Calculated properties

CsKTeCl₆ (F4̄3m), -1% [110] uniaxial strain by DFT (r2SCAN) => calculated smallest direct gap 3.053 eV
W₂Mo₂S₇Se (P3m1) by HSE06@PBE => calculated smallest direct gap 1.633 eV
Ga3Al2N5 (I-4m2), +2% uniaxial strain along [100], other dimensions held by PBE+D3(BJ) => calculated smallest direct gap 2.099 eV [experimental value: Al0.4Ga0.6N (alloy, wurtzite, P63mc): band gap = 4.22 eV (film, 295 K, optical transmission)]
2H-WSSe (P63mc), +3% shear strain between [1-100] and [11-20] by PBE+D3(BJ) => calculated smallest direct gap 1.732 eV [experimental value: WSSe (alloy, P63/mmc): optical gap = 1.77 eV (1 layer, micro-photoluminescence peak)]
NaAgO (I4/mmm), -1% [001] uniaxial strain by optB88-vdW => calculated smallest direct gap 1.398 eV
Ga2CS (P3m1), on the lattice of Al2CS by hybrid DFT (HSE06) => calculated smallest direct gap 2.611 eV
BiSb₃Se₆, 2D form by GLLB-SC => calculated smallest direct gap 1.434 eV
Ga₂AlN₃ (I4̄m2) by DFT-PBE => calculated smallest direct gap 2.148 eV [experimental value: Ga2AlN3 (alloy, P63mc): band gap = 4.09 eV (film, photoluminescence peak)]
α-AlF₃ (R3̄c), [11̄00]–[112̄0] shear strain: +2.25% by GW (G0W0 from PBE) => calculated smallest direct gap 12.50 eV [experimental value: unstrained AlF3 (R-3c): band gap = 11.0 eV (approximate value)]
Ta₂O₅ (Pmm2), (001) biaxial strain, ε = +2% by PBE0@PBE => calculated smallest direct gap 4.899 eV [experimental value: unstrained Ta2O5 (Amm2): band gap = 4.0 eV (powder, diffuse reflectance)]
CaC2-type SrC₂, +3% [001] uniaxial strain by HSE06@PBE => calculated smallest direct gap 3.709 eV
CsAg₃O₂ (P3̄m1), (0001) biaxial strain, ε = -1.6% by HSE06@PBE => calculated smallest direct gap 2.613 eV
InAl₂BP₄ (P3m1), +1.5% [0001] uniaxial strain by GW (G0W0 from PBE) => calculated smallest direct gap 0.844 eV
TiMoN₂O₂ (C2/m), (010) biaxial strain, ε = -1% by GLLB-SC => calculated smallest direct gap 2.966 eV
HfZrS3Se (P3m1), +3.6% biaxial strain in the (0001) plane, other dimensions held by DFT (LDA) => calculated smallest direct gap 1.188 eV
Ga₃Al₃P₂As₄ (P3m1), [11̄00]–[0001] shear strain: +3.38% by HSE06@PBE => calculated smallest direct gap 1.769 eV
rutile SnO2 (P42/mnm), +2% biaxial strain in the (001) plane, other dimensions held by GW (G0W0 from PBE) => calculated smallest direct gap 1.347 eV [experimental value: unstrained SnO2 (P42/mnm): band gap = 3.6 eV (bulk)]
wurtzite CuH, +2% biaxial strain parallel to (101̄0), zero out-of-plane strain by GW (G0W0 from PBEsol) => calculated smallest direct gap 1.772 eV
Ge₃Si (P3m1) by GFN1-xTB (tight binding) => calculated smallest direct gap 0.496 eV
SnGe₂Te₃ (Cm), -3% biaxial strain parallel to (100), zero out-of-plane strain by HSE06@PBE => calculated smallest direct gap 0.209 eV
cubic LaAlO₃, (111) biaxial strain, ε = +1% by DFT (r2SCAN) => calculated smallest direct gap 4.038 eV [experimental value: unstrained LaAlO3 (R-3c): band gap = 5.6 eV (single crystal, optical measurement)]
MoSe₂, 2D form, under an in-plane biaxial strain of +2% by LAK => calculated smallest direct gap 1.298 eV
TlAlH4 (I4/mcm), +1.5% biaxial strain in the (001) plane by hybrid DFT (HSE06) => calculated smallest direct gap 0.740 eV
Ge₄SSeTe₂, 2D form by DFT-PBE => calculated smallest direct gap 0.771 eV